formula & space group & functional & volume per atom [A^3/atom] & measured \\
\hline
Pu(BF$_{4}$)$_{3}$ & P6$_{3}$/m & r2SCAN & 13 & - \\
AgAu$_{3}$Al & P2$_{1}$/c & r2SCAN & 18 & - \\
Ba2Pd4Ga3Si & P-4m2 & r2SCAN & 21 & - \\
V7W6 & R-3m & r2SCAN & 14 & - \\
Ba$_{6}$BiP$_{3}$ & P2$_{1}$/m & r²SCAN+rVV10 & 40 & - \\
Na3Cd4F12 & Im-3 & r2SCAN & 15 & - \\
LiSrTa$_{2}$O$_{6}$(OH) & Ama2 & r2SCAN & 12 & - \\
TlSrTaS$_{4}$ & P2$_{1}$/m & r²SCAN+rVV10 & 28 & - \\
BaCo$_{2}$GeP & I4mm & r2SCAN & 19 & - \\
Ba$_{2}$MgAu$_{3}$Sb$_{4}$ & P$\bar{4}$m2 & r²SCAN+rVV10 & 27 & - \\
Mn$_{2}$TiTe$_{4}$ & C2/m & r2SCAN & 26 & - \\
Ca3Au2Ge4 & C2/m & r2SCAN & 23 & - \\
Na$_{3}$Ho$_{3}$HfS$_{8}$ & R$\bar{3}$m & r2SCAN & 23 & - \\
Na$_{2}$Ca$_{3}$PuO$_{6}$ & C2/m & r²SCAN+U & 14 & - \\
C$_{10}$H$_{7}$BrN$_{2}$ & P2$_{1}$/c & r²SCAN+rVV10 & 11 & volume 11.02 Å³/atom (120 K, diffraction) \\
HfPtAl$_{5}$ & P4/mmm & r2SCAN & 17 & - \\
Y$_{2}$IrPt$_{3}$Ga$_{4}$ & P$\bar{4}$m2 & r2SCAN & 18 & - \\
UBrCl$_{2}$ & Cmcm & r²SCAN+rVV10 & 26 & - \\
C$_{4}$H$_{8}$Cl$_{4}$N$_{3}$O$_{2}$P$_{3}$ & Cc & r²SCAN+rVV10 & 13 & volume 13.67 Å³/atom (120 K, diffraction) \\
K$_{2}$Mo$_{2}$O$_{5}$(C$_{2}$O$_{4}$)$_{2}$·2H$_{2}$O & P2$_{1}$/c & r²SCAN+U+rVV10 & 12 & volume 12.91 Å³/atom (150 K, diffraction) \\
P$_{4}$S$_{6}$ & P2$_{1}$/m & r²SCAN+rVV10 & 24 & - \\
Ti$_{11}$Rh$_{4}$Pd$_{9}$ & Cmmm & r2SCAN & 15 & - \\
Tl$_{3}$FeO$_{6}$ & Cmc2$_{1}$ & r2SCAN & 14 & - \\
ZrTiMoRh & P4mm & r2SCAN & 17 & - \\
RbCuMnS$_{3}$ & P2$_{1}$/m & r2SCAN & 21 & - \\
KInZrCl$_{6}$ & P$\bar{3}$1c & r²SCAN+rVV10 & 31 & - \\
Ru2Si & Pnma & r2SCAN & 13 & - \\
Y2MnRh4P3 & P-4m2 & r2SCAN & 16 & - \\
AtCl$_{3}$ & Cmc2$_{1}$ & r²SCAN+rVV10 & 31 & - \\
Cs$_{2}$RhBr$_{5}$ & I4mm & r²SCAN+rVV10 & 37 & - \\
CmCH & C2/m & r2SCAN & 14 & - \\
AlCrCl$_{6}$ & C2 & r²SCAN+U+rVV10 & 22 & - \\